Calculated properties

r2SCAN meta-GGA run on GaAl3N4 (Cm), Cm order with 46% unlike pairs finished: energy relative to the Pm ordering = -0.892 meV atom⁻¹
DFT-LDA run on AlTaTiC (No. 164), +3% biaxial strain in the (0001) plane finished: calculated band gap = 0.00 eV
r2SCAN+D3(BJ) run on alpha-Si3N4 (No. 159) (remark: doubtful: it includes the strain energy of another functional's geometry) finished: ΔHf = -1.38 eV atom⁻¹; vs experiment: formation enthalpy -828.9 kJ/mol, or -1.227 eV/atom (α)
PET-OMAD-S (machine-learned potential) run on MoNb3Ta2C6 (No. 156) finished: atomic volume = 10.9 Å^3/atom
vdW-DF-C09 run on SrB6 (No. 221), -0.8% uniaxial strain along [110] finished: lowest ω_opt(Γ) (< 0 if imaginary) = 166.8 cm-1
GGA-PBE run on wurtzite GaAs (P63mc) finished: calculated band gap = 0.49 eV; vs experiment: GaAs (F-43m): band gap 1.43 eV (bulk)
GW (G0W0 from PBE) run on 4H-SiC (P63mc) finished: calculated minimum vertical band gap = 4.275 eV; vs experiment: SiC (cubic, F-43m): smallest direct gap 6.0 eV (300 K)
PBE+U run on CrAgKF6 (No. 74) finished: atomic volume = 15.7 Å^3/atom
GGA-PBEsol run on TaScB4 (No. 47), -1.5% biaxial strain in the (001) plane finished: calculated band gap = 0.00 eV
r2SCAN meta-GGA run on TiWAl6 (P4/mmm) finished: lowest ω_opt(Γ) (< 0 if imaginary) = 137.1 cm-1
PET-MAD-S 1.6 (machine-learned potential) run on PdTiSi2 (No. 31) finished: atomic volume = 14.3 Å^3/atom
GGA-PBEsol run on MnFePtNi (Pmm2), -1.5% biaxial strain in the (001) plane, other dimensions held finished: D(E) averaged from about 0.4 eV below to about 0.4 eV above EF = 1.010 states/eV per atom, largest atomic spin magnetic moment = 3.323 μ_B
GGA-PBEsol run on SnZn2O4 (No. 55) finished: atomic volume = 11.6 Å^3/atom
r2SCAN meta-GGA run on RbFeCl3 (P63/mmc), +2% biaxial strain in the (0001) plane finished: lattice strain perpendicular to the (0001) planes = -0.726 %
GGA-PBE run on marcasite-type RuAs2 (No. 58) finished: ρ = 8.093 g/cm3, ⟨dNN⟩ = 2.465 Å, a-axis lattice constant = 5.483 Å, b-axis lattice constant = 6.239 Å, c = 3.010 Å, mean distance d_avg of the 6 nearest atoms from the As site = 2.665 Å; vs experiment: density 8.25 g/cm³ (marcasite, from X-ray cell), a = 5.41, b = 6.17 Å (on the paper's own axes)
GW (G0W0 from PBE) run on Lu2O3 (No. 191) (remark: doubtful) finished: calculated minimum vertical band gap = 2.389 eV; vs experiment: Lu2O3 (cubic, Ia-3): band gap 5.8 eV